Compound	Space group	System	Method	Remark	Result	lab value
Y2MgSe4	#166	-	HSE06+D3(BJ)	-	calculated energy gap 2.34 eV	-
Ti2N2O	#139	-	LDA	-	calculated energy gap 0.51 eV	-
ordered Mg0.5Zn0.5S0.875Se0.125	#156	-	PBEsol	-	minimum optical phonon frequency ω_min at the Γ point (imaginary modes negative) 24.56 cm-1; average ε_∞ 5.176; Tr(κ_L)/3 at 300 K 9.480 W/mK; lattice thermal conductivity κ_⊥ (normal to c) at 300 K 11.57 W/mK; c-axis phonon thermal conductivity κ_ph at T = 300 K 5.301 W/mK; isotropic average of the lattice thermal conductivity tensor at 300 K in the absence of isotopic disorder 9.882 W/mK	-
NaKRbAs	#186	-	LDA	-	elastic stiffness c33 31.02 GPa; elastic stiffness c44 10.12 GPa; Poisson's ratio (Voigt–Reuss–Hill average) 0.256; polycrystalline longitudinal sound velocity 3.439 km s⁻¹; polycrystalline transverse sound velocity 1.970 km s⁻¹; Debye temperature (elastic) 206.6 K	-
ordered Sr0.5Ca0.5SbO2Cl	#38	-	r²SCAN	-	average electron effective mass 0.73 m₀	-
ordered Mg0.5Cd0.25Zn0.25S	#160	-	PBEsol	-	minimum optical phonon frequency ω_min at the Γ point (imaginary modes negative) 68.79 cm-1	-
Zr3Se2S	#155	-	PBEsol	-	enthalpy of formation -1.57 eV per atom	-
Ni2PtCoN	#123	-	PBEsol+DMFT	not the ground state	long-time d-shell moment in the paramagnet (maximum over sites) 0.911 μB; largest unscreened (instantaneous) d-shell local moment 1.623 μB; quasiparticle mass enhancement 2.072	-
BiPO4	#63	-	PBEsol	-	enthalpy of formation -2.04 eV per atom	BiPO4 (monoclinic, P21/c): formation enthalpy -1173 kJ/mol
InSbTe2	#123	-	r²SCAN	doubtful	enthalpy of formation -0.19 eV per atom	-
Cu4CsP3	#166	-	r2SCAN+D3(BJ)-ATM	-	volume 18.2 Å³/atom	-
M-type TaYO4	-	under an applied pressure of 1.5 GPa	HSE06	without LO-TO splitting	maximum zone-center phonon frequency (no LO-TO splitting) 835 cm-1	TaYO4 (C2/c) at ambient pressure: highest zone-centre phonon 825 cm⁻¹ (powder, Raman at room temperature)
CdSnPAs	I212121	+1% biaxial strain in the (100) plane	N12	-	energy relative to the unstrained structure 1.136 meV/atom; avg. in-plane stress (+ = tension) 0.771 GPa	-
YLaSbTe	#160	-	rev-vdW-DF2	-	volume 32.0 Å³/atom	-
CuW	#59	-	HSE06	doubtful: it includes the strain energy of another functional's geometry	enthalpy of formation 0.43 eV per atom	-
ordered CsSnCl2.5I0.5	#38	-	HSE06	-	calculated minimum direct band gap 1.945 eV	-
BeS	#136	-	RS-DDH	-	calculated minimum direct band gap 5.318 eV	-
WSi	#129	-	r2SCAN-L	-	density of electronic states g(E) within roughly 0.2 eV on either side of the Fermi level 0.251 states/eV per atom; avg. Fermi velocity v_F 4.872 10⁵ m/s	-
SnCu2Ca2	#65	-	r²SCAN	doubtful: it relaxed to a cell whose proportions differ from the given one's by over 8%	volume 22.3 Å³/atom	-
K2CaSnGeS4	Cm	-	r²SCAN	doubtful	direction-averaged hole mass m_h (harmonic mean) 0.493 m₀	-
Ca3Sr3GeS8	#166	-	r²SCAN	-	direction-averaged hole mass m_h (harmonic mean) 0.616 m₀	-
ZrY2MgN4	#121	-	PBEsol	-	volume 16.0 Å³/atom	-
ordered BeTe0.75Se0.25	#38	-	r²SCAN	-	mean nearest-neighbour (NN) distance of tellurium for a coordination number of 4 2.437 angstrom	-
Ag5Eu	#216	-	MACE-MPA-0 (machine-learned potential)	-	volume 21.3 Å³/atom	Ag5Eu (P6/mmm): volume 21.17 Å³/atom (diffraction)
NiIrCa2	#160	at the lattice parameters of Sr2IrNi	rVV10	-	minimum optical phonon frequency ω_min at the Γ point (imaginary modes negative) 116.1 cm-1	-
δ-GaSe	#186	uniaxial strain ε = -1% along [11-20]	evGW0@r2SCAN	-	calculated minimum direct band gap 2.324 eV	GaSe (P63mc): band gap 3.5 eV (film, 1 layer, 77 K, scanning tunnelling spectroscopy)
SnMgF6	#225	-	r²SCAN	-	minimum optical phonon frequency ω_min at the Γ point (imaginary modes negative) -49.97 cm-1; average ε_∞ 1.881; isotropically averaged refractive index n(λ → ∞) 1.371; double refraction (n_e − n_o) 0.000	-
CuAg2RbS2	#139	at the lattice parameters of RbNa2CuS2	optB88-vdW	-	minimum optical phonon frequency ω_min at the Γ point (imaginary modes negative) -49.81 cm-1	-
TaZr	#129	-	vdW-DF-cx	-	density of electronic states g(E) within roughly 0.2 eV on either side of the Fermi level 1.329 states/eV per atom; avg. Fermi velocity v_F 4.017 10⁵ m/s	-
Ti4Ga3Hg	I4/mmm	on the lattice of Ti4Cu3Hg	BEEF-vdW	-	density of electronic states g(E) within roughly 0.2 eV on either side of the Fermi level 0.771 states/eV per atom	-
WS2	#186	-	rVV10	without LO-TO splitting	maximum zone-center phonon frequency (no LO-TO splitting) 365 cm-1	WS2 (P63/mmc): highest zone-centre phonon 438 cm⁻¹ (at 300 K, by infrared reflectance, on a pressed pellet)
BiGaBa	#156	-	r²SCAN	-	arithmetic mean of the Voigt and Reuss shear moduli 19.13 GPa; Hill Young's modulus E_H 48.52 GPa; elastic stiffness c11 62.93 GPa; elastic stiffness c12 19.81 GPa; elastic stiffness c13 25.63 GPa	-